DFT results

With r2SCAN+rVV10, we obtain for tetragonal Bi3O2Te3 in I4/mmm a volume of 26.4 Å³/atom.

With DFT-r2SCAN, we obtain for hexagonal ThMn2Co3 in P6/mmm a volume of 15.2 Å³/atom.

With DFT-r2SCAN, we obtain for HfNbC2 in R-3m a volume of 11.8 Å³/atom.

Calculations on Mg3Ir in P63/mmc with DFT-r2SCAN yield a volume of 18.4 Å³/atom. When it is measured, the volume is 18.43 Å³/atom (diffraction).

Calculations on Y2MgIr2 in Immm with DFT-r2SCAN yield a volume of 20.9 Å³/atom.

With DFT-r2SCAN, we obtain for Ni2InGe in Pbcm a volume of 15.1 Å³/atom.

Calculations on orthorhombic Y4Pd3Si in Pmm2 with r2SCAN+rVV10 yield a volume of 22.2 Å³/atom.

With HSE06+D3, we obtain for tetragonal RbNdTe4 in P4/nbm a volume of 34.2 Å³/atom. When it is measured, the volume is 36.10 Å³/atom (diffraction).

With DFT-r2SCAN, we obtain for Ba8BiRh7F40 in P-1 a volume of 15.9 Å³/atom.

Calculations on hexagonal NiAuIn in P63/mmc with DFT-r2SCAN yield a volume of 16.0 Å³/atom.

Calculations on orthorhombic Sc2Ge in Pnma with r2SCAN+rVV10 yield a volume of 19.9 Å³/atom.

With DFT-r2SCAN, we obtain for Ag3Al in Pmmn a volume of 16.6 Å³/atom.

Calculations on tetragonal Ba3Ti2O7 in I4/mmm with r2SCAN+rVV10 yield a volume of 14.1 Å³/atom.

Calculations on orthorhombic CuNiMnO4 in Imma with r2SCAN+U yield a volume of 10.2 Å³/atom.

Calculations on orthorhombic LaPdSn2 in Cmcm with DFT-r2SCAN yield a volume of 25.4 Å³/atom.

With r2SCAN+rVV10, we obtain for triclinic Sr3Ge2O7 in P-1 a volume of 17.4 Å³/atom.

Calculations on Zn3NiSn4P16O48 in P1 with DFT-r2SCAN yield a volume of 14.2 Å³/atom.

Calculations on hexagonal MgTa2N3 in P63/mcm with DFT (LDA) yield a volume of 9.9 Å³/atom.

Calculations on orthorhombic MgHf3O in Cmcm with DFT-r2SCAN yield a volume of 17.8 Å³/atom.

Calculations on hexagonal Pr2Mn3Cu9As7 in P-6 with DFT-r2SCAN yield a volume of 16.1 Å³/atom. In the lab, Pr2Mn3Cu9As7 (P-6) shows a volume of 16.13 Å³/atom (173 K, diffraction).

Calculations on rhombohedral RhPd7 in R-3m with DFT-r2SCAN yield a volume of 14.9 Å³/atom.

Calculations on monoclinic Ag2GeSeS2 in Cc with r2SCAN+rVV10 yield a volume of 22.9 Å³/atom.

Calculations on orthorhombic YMnAl in Imma with r2SCAN+rVV10 yield a volume of 19.9 Å³/atom.

Calculations on monoclinic NaInW2O8 in P2/c with DFT-r2SCAN yield a volume of 12.3 Å³/atom. Experiment gives it a volume of 12.27 Å³/atom (diffraction).